* Mg2SnO4 in Cmc21, at 5 GPa: r2SCAN+D3(BJ) static permittivity 13.9; vs experiment: Mg2SnO4 (alloy, Fd-3m) at ambient pressure: static permittivity = 7.6 (microwave cavity)
* rock-salt strontium monoxide in Fm-3m, cubic, under biaxial strain of -1.6% in the (001) plane: PBEsol volume 16.5 Å³/atom; vs experiment: unstrained SrO (Fm-3m): volume = 17.19 Å³/atom (298 K, diffraction)
* dipalladium silicide in R-3m, rhombohedral: MACE-MPA-0 (machine-learned potential) bulk modulus 151 GPa
* Ca3BSbO3 in P63/mmc, hexagonal: r2SCAN hole mass (harmonic mean over directions) 0.669 m_e
* InGa2P3 in I-4m2, tetragonal: r2SCAN lattice constant a 3.951 Å, lattice constant c 16.89 Å, density 4.373 g/cm³, mean distance to the nearest neighbour 2.401 Å, shortest distance from Ga to its first shell of neighbours 2.376 Å, longest distance from Ga to its first shell of neighbours 2.384 Å
* post-perovskite MgGeO3 in Cmcm: HSE06 density 5.309 g/cm³, mean distance to the nearest neighbour 1.924 Å, lattice constant a 2.805 Å, lattice constant b 9.337 Å, lattice constant c 6.923 Å, mean distance from the Ge site to its 6 nearest neighbours 1.900 Å; vs experiment: MgGeO3 (ilmenite, R-3): density = 4.97 g/cm³
* Ga7AlAs7Sb in R3m, rhombohedral: r2SCAN volume 23.5 Å³/atom
* Nb3NiMo4 in P4/mmm, tetragonal: rMS-RPBEl density of states within about 0.2 eV of the Fermi level 0.748 states/eV per atom
* W2TaNbC4 in Pmmm, orthorhombic: PET-OMAD-S (machine-learned potential) shear modulus (Hill average) 143.2 GPa, Young's modulus (Hill average) 374.5 GPa, Poisson's ratio (Hill average) 0.308, longitudinal speed of sound in a polycrystal 6.187 km/s, transverse speed of sound in a polycrystal 3.260 km/s, elastic Debye temperature 493.6 K
* SnZn4S5 in Imm2, orthorhombic, using the SnZn4Se5 cell parameters: HSE06 mean distance to the nearest neighbour 2.447 Å, mean distance from the S site to its first shell of neighbours 2.501 Å
* Nb3Mo2Ru in P4/mmm, tetragonal: PBEsol energy of formation -0.18 eV/atom
* AuCuCoSn in P3m1, at 15 GPa: HSE06 volume 15.4 Å³/atom
* In2GaAlSbAs2P in Cm, monoclinic: r2SCAN energy of formation -0.37 eV/atom
* NbS2F2 in P-1, at 1 GPa: LDA theoretical band gap 1.50 eV
* W3IrPt2 in P4/mmm: HSE06 (remark: doubtful: it includes the strain energy of another functional's geometry) energy of formation -0.25 eV/atom
* ZrAgGa2 in P4/mmm, tetragonal, under 4.5 GPa pressure: rev-vdW-DF2 density of states within about 0.2 eV of the Fermi level 0.353 states/eV per atom, mean Fermi velocity 6.307 10⁵ m/s